Formula & Space group & System & Functional & Remark & Result & experiment \\
\hline
Co3AgPt2Sb6 & R-3 & - & r2SCAN+rVV10 & - & volume 18.6 Å3/atom & - \\
FeMnWReTa$_4$ & Pmm2 & - & PET-OMat-S (machine-learned potential) & - & bulk modulus K 237 GPa & - \\
GaAgTeS & I2$_1$2$_1$2$_1$ & on the lattice of AgInTeS & DFT (PBEsol) & doubtful: the gap is so narrow that the bands may be crossed or inverted & calculated lowest direct band-gap energy E$_{dir}$ 0.124 eV & - \\
ordered Zr$_{0.5}$Ti$_{0.5}$Si$_2$ & P-1 & +3% shear strain between [100] and [010] & MN15-L & - & calculated energy band gap 0.00 eV & - \\
SiIBr$_2$ & C2/m & on the lattice of GeIBr2 & GLLB-SC & - & calculated lowest direct band-gap energy E$_{dir}$ 5.756 eV & - \\
In$_5$BAs$_6$ & Pm & - & PET-OMAD-S (machine-learned potential) & - & volume 25.4 Å3/atom & - \\
Ga$_2$Ag$_3$Ti$_5$ & P3m1 & - & DFT (PBEsol) & - & magnetic moment 0.06 μ_B/atom & - \\
ZnO & F-43m & - & DFT (PBEsol) & - & volume 11.8 Å3/atom & ZnO (P63mc): volume = 11.90 Å³/atom (293 K, diffraction) \\
ZrVS$_2$Se$_2$ & P-3m1 & - & rev-vdW-DF2 & - & largest single-site spin moment (m$_{max}$) 1.093 μ_B & - \\
NbTiLu$_2$O$_7$ & Cm & - & HSEsol & - & magnetic moment 0.09 μ_B/atom & - \\
In$_{12}$Ni$_3$CuNb$_8$ & R-3m & - & PET-OMat-S (machine-learned potential) & without LO-TO splitting & top zone-centre optical mode 301 cm-1 & - \\
Ga$_4$GeO$_4$ & Cmc2$_1$ & - & DFT (r2SCAN) & - & heat of formation -1.49 eV per atom & - \\
Pt$_6$CoCr & P4mm & - & PET-OMat-S (machine-learned potential) & - & G$_{Hill}$ 82.72 GPa; Hill Young's modulus E$_H$ 218.1 GPa; elastic constant C$_{11}$ 275.3 GPa; elastic constant C$_{12}$ 159.3 GPa; elastic constant C$_{13}$ 163.9 GPa; elastic constant C$_{33}$ 275.9 GPa & - \\
CoNi3SiGe & P3m1 & at 9 GPa & DFT (r2SCAN) & - & calculated energy band gap 0.00 eV & - \\
NpS$_2$ & P4/nmm & - & DFT (r2SCAN) & - & volume 20.8 Å3/atom & - \\
Sn$_2$InPd$_3$ & P6/mmm & P6/mmm order with 30% unlike pairs & r2SCAN-L & doubtful: it includes the strain energy of another functional's geometry & heat of formation -0.42 eV per atom & - \\
AuNaTeSe$_2$ & C2/c & - & DFT (PBEsol) & - & bulk modulus K 27 GPa & - \\
Al$_4$CuIr$_5$ & P4/mmm & - & SCAN & - & near-Fermi-level density of states (DOS, window half-width ≈ 0.2 eV) 0.257 states/eV per atom & - \\
Ba5YC6 & C2/m & -0.75% uniaxial strain along [010] & DFT (r2SCAN) & - & near-Fermi-level density of states (DOS, window half-width ≈ 0.4 eV) 1.080 states/eV per atom & - \\
Ni$_4$Ir$_3$W & I4/mmm & on the lattice of WCo3Ni4 & DFT (PBEsol) & - & mean nearest-neighbor separation 2.466 Å; ⟨d⟩ from the Ir site to its 12 NNs 2.492 Å & - \\
Sn$_2$Pb$_4$STe$_5$ & P3m1 & - & DFT (r2SCAN) & - & CBM effective mass 0.17 m₀ & - \\
C$_{20}$H$_{10}$N$_4$Se$_2$ & P-1 & - & r2SCAN+D3(BJ) & - & near-Fermi-level density of states (DOS, window half-width ≈ 0.4 eV) 0.063 states/eV per atom & - \\
Ag2ZnSiSe2Te2 & C2 & - & hybrid DFT (HSE06) & - & CBM effective mass 0.13 m₀ & - \\
Pd$_2$SmCaAs$_2$ & P-3m1 & - & PET-OMat-S (machine-learned potential) & - & bulk modulus K 77 GPa & - \\